At the r2SCAN level, a (211) slab of CsCl-type MnZn shows an electron work function of 4.33 eV.
At the PBEsol+DMFT at 600 K with a fixed double counting level, cubic WMo [No. 227] shows a magnetic-ion character at the poorer band edge in DMFT, set to 0 if gapless or if a wide band determines the gap of 0.00 %.
According to r2SCAN, a (103) slab of tetragonal LaPtCuGe<sub>2</sub> [No. 129] has an electron work function of 3.99 eV.
According to r2SCAN+rVV10, orthorhombic CsLi<sub>2</sub>Sb [No. 59] has a shear modulus μ of 11 GPa and an E of 27 GPa.
According to the RPA on formation and cohesion (on r2SCAN's orbitals), cubic Ti<sub>6</sub>PdGe [No. 200] has an E<sub>coh</sub> (RPA) of 4.75 eV/atom.
According to r2SCAN, cubic ZrV [No. 227] has an atomic volume of 18.1 Å³/atom.
In the lab, Y2Ti2O7 (Fd-3m) shows a formation enthalpy of -3870 kJ/mol, or -3.65 eV/atom (powder, 298.15 K, oxide melt solution calorimetry). At the r2SCAN level, pyrochlore Y<sub>2</sub>Ti<sub>2</sub>O<sub>7</sub> [No. 227] shows a formation energy of -3.65 eV/atom.
According to HSE06, with r2SCAN's spin-orbit correction, hexagonal Te<sub>2</sub>Se [No. 186] has a calculated band gap E<sub>g</sub> in the photovoltaic cell of 0.49 eV.
According to r2SCAN+rVV10, 1T-ZrTe<sub>2</sub> [No. 164] has a net magnetic moment μ of 0.00 μ_B/atom.
According to r2SCAN, hexagonal Ba<sub>3</sub>CrS<sub>5</sub> [No. 193] has a net magnetic moment μ of 0.00 μ_B/atom.
According to QSGW, Hg3S2F2 [I213] has a calculated E<sub>g</sub> of 4.22 eV.
According to DD-r2SCANH with spin-orbit coupling, chalcopyrite BeGeAs<sub>2</sub> has a calculated E<sub>g</sub> of 1.19 eV.